Computed values

| Formula | Space group | System | Theory | Remark | Result | measured |
|---|---|---|---|---|---|---|
| RbSeO4F | P-1 | - | PBEsol | - | volume 17.4 Å3/atom | - |
| SrAgCrTe₃ | P2₁/m, no. 11 | - | r2SCAN+rVV10 | - | ΔEf -0.84 eV per atom | - |
| Zr₃MoRh₂ | P3̄m1, no. 164 | gold atom occupying a rhodium lattice site (site 1 of 3), 1 in 12 | vdW-DF-cx | - | average DOS within approximately ±0.4 eV of the Fermi level 0.625 states/eV per atom | - |
| Cs2LiFeCl6 | - | (110) film, about 14 Å thick, with I for the outermost Cl | PBEsol | - | theoretical band-gap energy 0.00 eV | - |
| TaNbW₂Co₁₂ | Fmm2, no. 42 | - | HSE06 | doubtful: it includes the strain energy of another functional's geometry | mixing energy relative to TaWCo₆ and NbWCo₆ in the Pmm2 structure -0.137 meV per atom | - |
| In2BAs3 | P3m1 | neutral As vacancy (site 5 of 6), 48-atom cell | PBEsol | - | theoretical energy gap between occupied and unoccupied states 0.000 eV | - |
| chalcopyrite magnesium silicon arsenide | - | tin atom occupying an arsenic lattice site, 5% Sn | B3LYP | - | theoretical widest band gap in the vicinity of the Fermi level 1.101 eV; theoretical energy gap between occupied and unoccupied states 1.101 eV; total magnetization of the cell 1 Bohr magnetons; largest on-site spin moment 0.216 Bohr magnetons | undoped MgSiAs2 (I-42d): band gap 1.83 eV |
| Cu₂HgSnSe₂S₂ | Fmm2, no. 42 | - | HSE06 | - | theoretical band-gap energy 0.57 eV | - |
| LaY4Au5 | - | (110) film, about 10 Å thick, with Cu for the outermost Au | HSE06 | - | theoretical band-gap energy 0.00 eV | - |
| infinite-layer SrCuO₂ | - | rhodium atom occupying a strontium lattice site, 1 in 8 | PBEsol | - | substitution energy 6.23 eV | - |
| LaRh₂GaGe | I4mm, no. 107 | indium atom occupying a gallium lattice site, 1 in 5 | HSE06 | - | average DOS within approximately ±0.4 eV of the Fermi level 0.384 states/eV per atom | - |
| MgPb₂Sn₂S₅ | R3m, no. 160 | phosphorus atom occupying a sulfur lattice site (site 3 of 5), 1 in 15 | PBEsol | - | substitution energy 1.60 eV | - |
| copper aluminum ditelluride (CuAlTe₂) | Pm, no. 6 | - | LDA | doubtful: it includes the strain energy of another functional's geometry | ΔEf -0.25 eV per atom | - |
| Ni3In | I4/mmm | - | r²SCAN | - | theoretical band-gap energy 0.00 eV | Ni3In (P63/mmc): band gap 0 eV (a metal, no gap) |
| Nb₂CP MAX phase | - | neutral vacancy on the carbon sublattice, 32-atom cell | r²SCAN | - | average DOS within approximately ±0.4 eV of the Fermi level 0.309 states/eV per atom | - |
| RhPt₈Pd₂ | C2/m, no. 12 | - | HSE12s | - | theoretical band-gap energy 0.00 eV | - |